DFT results

formula  space group  system  experiment  functional  remark  result
LaAuGa6  P4/mmm  +3% biaxial strain in the (001) plane, other dimensions held  -  r2SCAN  doubtful  energy relative to the unstrained cell 18.33 meV/atom
Zr8OsRu  #2  +1.6% uniaxial strain along [001], other dimensions held  -  r2SCAN  -  mean distance to the nearest neighbour 2.835 Å; shortest distance from Os to its first shell of neighbours 2.832 Å; longest distance from Os to its first shell of neighbours 2.840 Å
Ba2MgSO6  #225  -  -  HSE06@PBE  -  computed smallest direct gap 3.417 eV
Mn4NiC2As  #187  +1.6% biaxial strain in the (11-20) plane  -  HISS  -  magnetic moment 1.6 μB/atom
PdSe2 (palladium diselenide)  #14  -3% biaxial strain in the (010) plane  -  r2SCAN+rVV10  -  energy relative to the unstrained cell 15.69 meV/atom; mean in-plane stress, positive in tension -3.948 GPa
Zr2FeIr  #123  spins 120° spiral  -  PBEsol  -  mean distance to the nearest neighbour 2.784 Å
WRuNi2  I4/mmm  -  -  PET-OMat-S (machine-learned potential)  -  lowest optical phonon at the zone centre (negative if imaginary) 121.7 cm⁻¹
Sb4As2SeS2  #2  P-1 order  -  PBEsol  -  formation energy -0.1 eV/atom
AuVS2  R-3m  at 15 GPa  AuVS2 (P63/mmc) at ambient pressure: volume = 16.49 Å³/atom (diffraction)  r2SCAN  -  volume 15 Å³/atom
GaVO4 (gallium vanadate)  #30  -  -  LDA  -  hole mass (harmonic mean over directions) 2.724 m_e
Ge2SeTe  #11  +1.12% shear strain between [100] and [010]  -  HSE06@PBE  doubtful: the k-points may have missed a band edge, or a crossing of bands  computed smallest direct gap 0.489 eV
L12 Cu3Ag  -  -  -  r2SCAN  -  bulk modulus 144 GPa